HSE06 predicts that the (110) surface plane of HfS (hafnium monosulfide) [I41md] (11.9 Å film) has a calculated band gap of 0.24 eV.

r²SCAN gives a (110) film of Au2Al (about 8 Å thick, with In for the outermost Al) a work function of 4.20 eV.

MACE-MPA-0 (machine-learned potential) predicts that titanium-site bismuth (Bi_Ti) (site 1 of 4) in HfTi4NbN6 [P3m1] (1 in 16) has a substitution energy of 8.89 eV.

r²SCAN predicts that platinum-site cadmium (Cd_Pt) in Pt2B [P63/mmc] (1 in 16) has a substitution energy of -0.08 eV.

GGA-PBEsol gives indium-site silicon (Si_In) (site 2 of 5) in In5Al2P7 [P1] (1 in 10) (remark: doubtful) a substitution energy of 0.88 eV.

r²SCAN+D3(BJ) predicts that Ca2ZnGa6(110) [C2/m] (20.1 Å film) (remark: doubtful: it includes the strain energy of another functional's geometry) has a surface energy of 1.05 J/m2.

GGA-PBEsol gives the neutral oxygen vacancy (V_O) (site 2 of 4) in SrCaU2O8 [P2/m] (24-atom cell, from the pure elements) a formation energy of 3.31 eV.

r²SCAN gives Fe2BiSbO8 [Immm] (remark: not the ground state) a volume of 11.6 Å³/atom.

GGA-PBEsol predicts that the neutral yttrium vacancy (V_Y) (15-fold site) in Y3AlN [Cmcm] (30-atom cell, from the pure elements) has a formation energy of 2.97 eV.

PET-OMAD-S (machine-learned potential) predicts that ScHf2Zr3N6 [C2/m] (remark: without LO-TO splitting) has a highest zone-center phonon of 561 cm-1.

HSE06 predicts that perovskite NaCoF3 (remark: not the ground state) has a magnetic moment of 0.60 μB/atom.

optPBE-vdW gives iron-site cobalt (Co_Fe) (site 1 of 5) in Fe11Si [C2/m] (1 in 33) a density of states within about 0.4 eV of the Fermi level of 0.910 states/eV per atom, a spin polarisation near the Fermi level of 2.99 %, a net spin moment of the cell of 72.09 μB and a largest spin moment on one atom of 2.374 μB.

r²SCAN predicts that cadmium-site silver (Ag_Cd) (next to 1 S and 3 Te) in Cd3STe2 [P3m1] (16.7% Ag) has a lattice constant a of 4.400 Å, a lattice constant c of 11.11 Å, a mean distance from the doped site to its 4 nearest neighbours of 2.698 Å and a change in volume per atom of -2.317 %.

vdW-DF gives Fe3Al2Si3 [P-1] a calculated widest gap near the Fermi level of 0.248 eV and a calculated gap between filled and empty levels of 0.248 eV. As measured, Fe3Al2Si3 (P-1) has a band gap of 0.18 eV (polycrystal, Arrhenius plot of resistivity).

LDA predicts that a 2D sheet of MoTlOI4 [C2] (3 layers) (remark: not the ground state) has a largest spin moment on one atom of 0.624 μB.

HSE06 predicts that La4N2O(11-20) [R-3m] (7.2 Å film) has a work function of 2.49 eV.

MACE-MPA-0 (machine-learned potential) gives La8SbAs4S3 [R-3m] a formation energy of -1.77 eV/atom.

BLYP+D3(BJ) predicts that selenium-site antimony (Sb_Se) in Mg3ZnSe4 [P-43m] (1 in 16) (remark: doubtful: it includes the strain energy of another functional's geometry) has a substitution energy of 3.57 eV.

GGA-PBEsol predicts that CaCoNiGe2 [I-4m2] has a density of states within about 0.4 eV of the Fermi level of 0.650 states/eV per atom, a spin polarisation near the Fermi level of 2.39 % and a largest spin moment on one atom of 0.506 μB.

GGA-PBEsol gives a neutral Mg vacancy (site 1 of 3) in Mg7Sb [P-6m2] (48-atom cell) (remark: doubtful) a density of states within about 0.4 eV of the Fermi level of 0.436 states/eV per atom.

GGA-PBEsol gives the (101) surface of Fe2CoB2 [P4/mbm] (6.3 Å film) a magnetic moment of 0.85 μB/atom.

LDA predicts that Pb3Sn2STe4(11-20) [R3m] (8.9 Å film) has an electron affinity of 3.88 eV.

r²SCAN+rVV10 predicts that MnFeGe [P31m] has a density of states within about 0.4 eV of the Fermi level of 0.589 states/eV per atom, a spin polarisation near the Fermi level of -65.48 % and a largest spin moment on one atom of 3.387 μB.

PET-OMat-S+D3(BJ) (machine-learned potential) predicts that Bi6Se4S2Te3 [P-1] has a volume of 29.4 Å³/atom.